Calculated properties

1. palladosilicide (Pd2Si): r2SCAN cell length a 6.474 angstrom, unit-cell edge length c 3.510 angstrom, density ρ 9.420 g/cm³, ⟨d_NN⟩ 2.462 angstrom, d_min(Pd–first shell) 2.413 angstrom, first-shell Pd bond distance (max.) 2.854 angstrom [experiment: a = 6.48, c = 3.42 Å (C22), density = 9.589 g/cm³ (Fe2P type, X-ray density)]
2. YAl5N6 (P-3m1): r2SCAN cell length a 2.964 angstrom, unit-cell edge length c 14.57 angstrom, density ρ 4.613 g/cm³, ⟨d_NN⟩ 2.077 angstrom, d_min(N–first shell) 2.042 angstrom, first-shell N bond distance (max.) 2.296 angstrom
3. Ge3SiO8 (P2/m): PBE cell length a 4.417 angstrom, lattice constant b 2.854 angstrom, unit-cell edge length c 8.860 angstrom, density ρ 5.559 g/cm³, ⟨d_NN⟩ 1.854 angstrom, conventional-cell β 90.40 °
4. Rb4MnO4 (P-1): PBE+U cell length a 6.783 angstrom, lattice constant b 7.071 angstrom, unit-cell edge length c 9.585 angstrom
5. InGa2AlP4 (Pm): PBE cell length a 6.516 angstrom, lattice constant b 3.959 angstrom, unit-cell edge length c 6.870 angstrom, density ρ 3.796 g/cm³, ⟨d_NN⟩ 2.401 angstrom, conventional-cell β 90.07 °
6. HfZrN2 (P-6m2), (0001) biaxial strain, ε = -0.8%: LDA cell length a 3.097 angstrom, unit-cell edge length c 5.402 angstrom, density ρ 11.02 g/cm³, ⟨d_NN⟩ 2.235 angstrom, d_min(Zr–first shell) 2.253 angstrom, first-shell Zr bond distance (max.) 2.253 angstrom
7. ZrTiGe2 (Amm2): PBE cell length a 7.552 angstrom, lattice constant b 3.861 angstrom, unit-cell edge length c 4.890 angstrom, density ρ 6.623 g/cm³, ⟨d_NN⟩ 2.670 angstrom, d_min(Ge–first shell) 2.635 angstrom
8. Ni (Fm-3m): PBE cell length a 3.517 angstrom, density ρ 8.960 g/cm³, ⟨d_NN⟩ 2.487 angstrom, shortest Ni–X distance (X any atom) 2.487 angstrom [experiment: a = 3.524 Å (face-centered cubic, 300 K), density = 8.9 g/cm³ (fcc, 298 K)]